| compound | symmetry | case | functional | mean atomic volume [Å3/atom] | experiment |
|---|---|---|---|---|---|
| GaB$_2$N$_2$As | P3m1 | at 10 GPa | PET-OMat-S (machine-learned potential) | 10.1 | - |
| InAlSc$_3$YP$_6$ | Pmm2 | - | PBEsol | 19.1 | - |
| β-Cu$_2$P$_2$O$_7$ | - | at 3 GPa | PBEsol | 10.7 | Cu2P2O7 (C2/m) at ambient pressure: volume 10.91 Å³/atom (diffraction) |
| rock salt SnP | Fm$\bar{3}$m | - | SCAN | 21.4 | - |
| Sr$_3$Ge$_2$As$_4$ | P2$_1$/c | ε$_{biax}$ = +2% in the (001) plane | PET-MAD-S 1.6 (machine-learned potential) | 28.2 | unstrained Sr3Ge2As4 (P21/c): volume 27.21 Å³/atom (diffraction) |
| double perovskite InAgCs$_2$F$_6$ | - | uniaxial [001] strain of -3% | MACE-MPA-0 (machine-learned potential) | 19.8 | - |
| Ga3CoNd5Er3 | P63mc, No. 186 | - | PBE | 26.8 | - |
| NaCuSe | P4/nmm | - | PBE | 19.4 | volume 19.11 Å³/atom (diffraction) |
| H$_4$CaMgO$_4$ | C2/m | - | SevenNet-l3i5+D3(BJ) (machine-learned potential) | 9.3 | - |
| SnTiS$_4$ | P$\bar{3}$m1 | ε$_{biax}$ = +1.2% in the (0001) plane | PBE+D3(BJ) | 20.8 | - |
| FeB$_3$N$_4$ | P$\bar{6}$m2 | at 1.5 GPa | vdW-DF-cx | 9.4 | - |
| Zr$_2$SrBaO$_6$ | Fm$\bar{3}$m | - | PBEsol | 14.4 | - |
| Na | Im-3m | - | WC | 37.0 | volume 37.71 Å³/atom (5 K, diffraction) |
| NbTaS$_3$Se | P3m1 | - | PBE+D3(BJ) | 19.4 | - |
| CoCaCO$_2$ | P4/mmm | - | CHGNet 0.3.0 (machine-learned potential) | 10.6 | - |
| Ga2AlAs3 | P3m1 | +1.5% biaxial strain in the (0001) plane | r2SCAN+rVV10 | 23.1 | - |